fluorite ThO2, +2% biaxial strain in the (001) plane by DFT (PBEsol) -> low-frequency dielectric constant 22.1 [experiment: unstrained ThO2 (Fm-3m): static permittivity = 18.9 (298 K)]
orthorhombic TiTaGe2 (Pmm2, No. 25) by PET-OMAD-S (machine-learned potential) -> arithmetic mean of the Voigt and Reuss shear moduli 64.99 GPa, VRH-averaged elastic modulus E 170.3 GPa
hexagonal close-packed Zr, +3% biaxial strain in the (10-10) plane, other dimensions held by DFT (PBE) -> frequency of the lowest Γ-point optical mode (negative values denote imaginary frequencies) 74.73 cm^-1
orthorhombic ScCo2Ge2 (Pbcm, No. 57) by DFT (PBE) -> magnetic moment 0.00 μB per atom
CuS (P42/mmc) by PBE+U -> volume 18.3 A^3/atom [experiment: CuS (P63/mmc): volume = 17.01 Å³/atom (diffraction)]
diamond cubic Si (Fd-3m) by spline MEAM (force field) -> calculated Vickers hardness (empirical relation) 7.277 GPa, longitudinal sound velocity vl (polycrystalline) 8.388 km/s, aggregate shear-wave velocity VS 4.548 km/s, Debye temperature from elastic constants 556.5 K [experiment: microindentation hardness = 11.28 GPa, longitudinal speed of sound = 8.99 km/s (single crystal), transverse speed of sound = 5.39 km/s (single crystal), Debye temperature = 640 K]
orthorhombic Lu2InN3 (Immm, No. 71) by DFT (PBE) -> frequency of the lowest Γ-point optical mode (negative values denote imaginary frequencies) 95.85 cm^-1
monoclinic AgCrO2 (C2/m, No. 12) by DFT (PBEsol) -> highest spin magnetic moment among all atomic sites 2.640 μB